PBE predicts that NbWMo2Si8 [I-4m2] has a calculated bandgap of 0.00 eV.
CHGNet 0.3.0 (machine-learned potential) gives AlAg [Cmmm] a mean atomic volume of 17.1 Å3/atom. In experiments on AlAg (R-3m), the volume is 17.18 Å³/atom (diffraction).
r2SCAN predicts that V2CSi [R-3m] has a D(E) averaged from about 0.2 eV below to about 0.2 eV above EF of 0.911 states/eV per atom and an average Fermi velocity of 2.921 10⁵ m/s.
GFN1-xTB (tight binding) predicts that ordered W0.5Mo0.5S0.25Se1.75 [Cm] (biaxially strained by +1.5% in the (100) plane, cell otherwise fixed) has a directionally averaged hole effective mass (harmonic mean) of 0.631 m₀, a strain energy Es of 4.767 meV per atom and a mean in-plane normal stress in the tension-positive convention of 2.604 GPa.
GFN1-xTB (tight binding) predicts that ordered AlP0.75As0.25 [Cm] has a mean atomic volume of 21.4 Å3/atom.
HSE06 gives cristobalite-like boron phosphate (-0.5% uniaxial deformation along [110]) a calculated bandgap of 9.24 eV.
HSE06@PBE predicts that an isolated sheet of GaTe (gallium telluride) (ΔL/L0 = +6% along the in-plane direction orthogonal to a shortest lattice vector, other dimensions clamped) has a calculated smallest valence-to-conduction band gap at the same k-point of 1.669 eV.
MACE-MPA-0 (machine-learned potential) gives ScAlO3 [Cc] a wavenumber of the lowest-lying optical phonon at the Brillouin zone centre (negative if imaginary) of 142.3 cm-1.
r²SCAN+rVV10 predicts that SnGe6Si3 [Cm] has a directionally averaged hole effective mass (harmonic mean) of 0.111 m₀.
EAM (force field) predicts that Co3Pd2Ni2 [R3m] ((0001)-plane biaxial strain: +1.6%) has a strain energy Es of 5.474 meV per atom and a mean in-plane normal stress in the tension-positive convention of 4.256 GPa.
PBEsol gives corundum-type Mg4Ta2O9 ((11-20)-plane biaxial strain: -2.4%) a mean atomic volume of 10.4 Å3/atom. In the lab, unstrained Mg4Ta2O9 (P-3c1) shows a volume of 10.82 Å³/atom (diffraction).
PBE gives Al2Mo [P4/mmm] a crystal density of 4.324 g/cc, a mean nearest-neighbor separation of 2.668 angstrom, an a-axis length of 4.569 angstrom, a unit-cell parameter c of 2.758 angstrom and a ⟨dNN⟩ (Mo site, 10-fold coordination) of 2.686 angstrom.
PBE gives FePtNi6 [Fm-3m] a total magnetic moment per atom of 0.87 μ_B/atom.
HSE06 gives MoSTe [P3m1] ((0001)-plane biaxial strain: +2%) (remark: doubtful: the step to a band edge, which was taken from another method's bands, may not hold here) a calculated bandgap of 0.00 eV.
PBEsol gives NiFe [R-3m] (+1.5% biaxial strain in the (0001) plane) a (0001) out-of-plane strain of -0.769 %.
PBE gives MnCoNi6 [C2/m] ((001)-plane biaxial strain: +1%) an a-axis length of 8.003 angstrom, a b-axis lattice constant of 3.586 angstrom, a unit-cell parameter c of 7.032 angstrom, a crystal density of 8.577 g/cc, a mean nearest-neighbor separation of 2.476 angstrom and a minimum distance from Co to its nearest neighbors of 2.474 angstrom.
PBEsol predicts that AgCl (silver chloride) [P63mc] has a total energy with respect to the NaCl-type structure of 14.71 meV per atom.
PBE predicts that Be2NiCdAl2 [Pm] (under an applied pressure of 12 GPa) has a mean atomic volume of 12.8 Å3/atom.
LDA gives delta-tungsten mononitride an average Fermi velocity of 7.214 10⁵ m/s.
PBEsol predicts that ordered GaP0.5As0.5 [F-43m] has a crystal density of 4.772 g/cc, a mean nearest-neighbor separation of 2.383 angstrom and an a-axis length of 11.10 angstrom.
r2SCAN predicts that Sr3ZrTi2O9 [Cmmm] ((001)-plane biaxial strain: -2.25%) has a strain energy Es of 17.39 meV per atom and a mean in-plane normal stress in the tension-positive convention of -9.888 GPa.
PBEsol predicts that ScBiFe2O6 [R3] (FM ordering) has a total magnetic moment per atom of 1.00 μ_B/atom.
rev-vdW-DF2 predicts that Mg3GeO4 [Cm] ((010)-plane biaxial strain: -1.5%) has a distance from Ge to its farthest first-shell neighbor of 1.902 angstrom and a (010) out-of-plane strain of 0.782 %.
r2SCAN gives Ta2NbSi6 [C222] (+2% biaxial strain in the (001) plane, other dimensions held) (remark: doubtful: the average over energy may be far from the value at the Fermi level itself, and can even change the other way) a D(E) averaged from about 0.2 eV below to about 0.2 eV above EF of 0.336 states/eV per atom.
MACE-MPA-0 (machine-learned potential) predicts that SrSnTi2O6 [P4/mmm] has a formation energy from the elements of -2.82 eV atom⁻¹.
SevenNet-0 (machine-learned potential) predicts that Ga5P2AsSb2 [Cm] (-1.5% uniaxial strain along [001]) has a mean atomic volume of 24.3 Å3/atom.
PET-MAD-S 1.6 (machine-learned potential) predicts that TaNb2Si3C6 [P3m1] has a mean atomic volume of 12.3 Å3/atom.
PET-OMat-S+D3(BJ) (machine-learned potential) predicts that ordered HgSe0.5Te0.5 [P-4m2] (+5.4% shear deformation between [110] and [001]) has a strain energy Es of 3.527 meV per atom and a stress in shear of 0.751 GPa.
PBEsol gives beta-tin ((001)-plane biaxial strain: -1.5%) a D(E) averaged from about 0.2 eV below to about 0.2 eV above EF of 0.451 states/eV per atom, an average Fermi velocity of 12.93 10⁵ m/s, a strain energy Es of 4.995 meV per atom and a mean in-plane normal stress in the tension-positive convention of -2.020 GPa.
optB88-vdW predicts that monoclinic hafnium oxide has a mean atomic volume of 11.4 Å3/atom. Experimentally, it has a volume of 11.53 Å³/atom (diffraction).
PBE gives L1₀-ordered AuAg ((100)-plane biaxial strain: -0.5%) a mean atomic volume of 17.7 Å3/atom.
PBEsol+D3 gives a sheet of CdI2 an IP of 6.17 eV.